HSE06@PBE gives an isolated sheet of monoclinic Ga₂Te₂ClI (P2/m) (2 layers) a theoretical minimum direct band gap of 2.553 eV.
HSE06@PBE gives an isolated sheet of trigonal Ga₂SeS (P3̄m1) (1 layer) a theoretical minimum direct band gap of 3.241 eV.
HSE06@PBE gives LiGaO2 (P4/mmm) a theoretical minimum direct band gap of 2.393 eV. When LiGaO2 (orthorhombic, Pna21) is measured, the band gap is 5.6 eV.
rev-vdW-DF2 gives an isolated sheet of monoclinic PbSnS₂ (P2₁/m) (1 layer) a theoretical minimum direct band gap of 1.511 eV.
LDA predicts that an isolated sheet of rhombohedral BiAsSeTe₂ (R3m) (3 layers) has a theoretical minimum direct band gap of 0.415 eV.
HSE06@PBE predicts that monoclinic InGa₂AlP₄ (010) (Cm) (7.8 Å film) has a theoretical minimum direct band gap of 2.611 eV.
PBEsol gives FeSi-type OsSi (P213) a theoretical minimum direct band gap of 0.533 eV. When it is measured, the band gap is 0.34 eV (cubic FeSi type, 300 K).
HSE06@PBE predicts that orthorhombic Si₃GeSn₂ (100) (Imm2) (6.2 Å film, hydrogen-capped) has a theoretical minimum direct band gap of 1.674 eV.
PBEsol+D3(BJ) gives orthorhombic Ga₂AlAs₃ (100) (Imm2) (4.1 Å film) a theoretical minimum direct band gap of 1.882 eV.
PBE predicts that trigonal InGaSb₂ (112̄0) (P3m1) (4.5 Å film) has a theoretical minimum direct band gap of 1.335 eV. In experiments on bulk Ga0.5In0.5Sb (alloy, F-43m), the band gap is 0.34 eV.
PBEsol predicts that trigonal Cd₅MgS₅Se (101̄0) (P31m) (18.6 Å film) has a theoretical minimum direct band gap of 1.604 eV.
HSE06 predicts that monoclinic SnGeTe₂ (010) (Cm) (8.6 Å film) has a theoretical minimum direct band gap of 0.945 eV.
HSE06@PBE gives orthorhombic Zn₃SO₂ (110) (Cmc2₁) (10.2 Å film) a theoretical minimum direct band gap of 3.199 eV.
HSE06@PBE predicts that monoclinic silicon dioxide (100) (P2₁) (4.4 Å film) has a theoretical minimum direct band gap of 7.364 eV. Measurements on bulk SiO2 (P42/mnm) find an optical gap of 8.75 eV (single crystal, 290 K, optical absorption threshold).
PBE gives rhombohedral PbCdTe₂ (101̄0) (R3̄m) (3.9 Å film) (remark: doubtful: the gap is so narrow that the bands may be crossed or inverted) a theoretical minimum direct band gap of 0.259 eV.
HSE06 gives trigonal RbLi₂H₃ (P3̄m1) a theoretical minimum direct band gap of 3.512 eV.
PBE+D3 predicts that a sheet of 2H-SnS2 (P-3m1) (3 layers) has a theoretical minimum direct band gap of 1.727 eV. Experiment gives bulk SnS2 (CdI2 type, P-3m1) a smallest direct gap of 2.88 eV (single crystal, forbidden direct transitions, optical absorption).
PBE predicts that orthorhombic Ga₂AlN₃ (010) (Imm2) (4.8 Å film) has a theoretical minimum direct band gap of 1.802 eV. Experimentally, Ga2AlN3 (alloy, P63mc) has a band gap of 4.09 eV (film, photoluminescence peak).
r²SCAN predicts that β-ruthenium tetraphosphide (001) (P1̄) (18.6 Å film) has a theoretical minimum direct band gap of 0.661 eV. Measurements on bulk RuP4 (h, triclinic, P-1) find a band gap of 0.64 eV (powder, 400 to 550 K, thermal gap, twice the resistivity activation energy, resistivity vs temperature).
rev-vdW-DF2 predicts that a thin (112̄0)-oriented layer of AlBN₂ (about 7 Å thick) has a theoretical minimum direct band gap of 2.440 eV.
HSE06@PBE gives orthorhombic HfSnS₄ (110) (Imma) (10.4 Å film) a theoretical minimum direct band gap of 1.888 eV.
PBE gives wurtzite magnesia (112̄0) (P6₃mc) (9.9 Å film) a theoretical minimum direct band gap of 3.110 eV. In the lab, bulk MgO (rock-salt, Fm-3m) shows a band gap of 7.8 eV (approximate).
HSE06@PBE gives an isolated sheet of monoclinic HfSSe (P2/m) (1 layer) a theoretical minimum direct band gap of 1.509 eV.
LDA predicts that monoclinic HfZrS₃Se (Cm) has a theoretical minimum direct band gap of 0.508 eV.
vdW-DF predicts that an isolated sheet of 6H-cadmium(II) iodide (P3̄m1) (2 layers) has a theoretical minimum direct band gap of 2.481 eV. Experimentally, CdI2 (P63mc) has a smallest direct gap of 3.8 eV (at an unstated temperature, by optical reflectivity, on a single crystal).
HSE06@PBE gives orthorhombic tantalum(V) oxide (010) (Pmmn) (19.7 Å film) a theoretical minimum direct band gap of 3.907 eV. Experimentally, bulk Ta2O5 (Amm2) has a band gap of 4.0 eV (powder, diffuse reflectance).
r²SCAN+D3(BJ)-ATM predicts that monoclinic TaNbO₅ (010) (P2₁/m) (5.7 Å film) has a theoretical minimum direct band gap of 2.998 eV.
AM05 predicts that rock salt magnesium sulphide (001) (12.9 Å film) has a theoretical minimum direct band gap of 3.048 eV.
r²SCAN+D3(BJ) gives an isolated sheet of rhombohedral antimony tritelluride (R3̄m) (3 layers) a theoretical minimum direct band gap of 0.295 eV.
HSE06@PBE predicts that beta-tin(II) fluoride (001) (P2₁2₁2₁) (8.2 Å film) (remark: doubtful: the cells may differ in a second way, such as a distortion that only some of them made, so their differences needn't come from the stated change) has a theoretical minimum direct band gap of 5.174 eV.
HSE06@PBE gives monoclinic AlGa₃N₄ (010) (Cm) (4.8 Å film) a theoretical minimum direct band gap of 2.541 eV. In the lab, AlGa3N4 (alloy, P63mc) shows a band gap of 3.95 eV (film, 106 nm, 300 K, spectroscopic ellipsometry).
PBE gives rhombohedral LuScNi₂Sb₂ (112̄0) (R3m) (8.6 Å film) (remark: doubtful: the gap is so narrow that the bands may be crossed or inverted) a theoretical minimum direct band gap of 0.083 eV.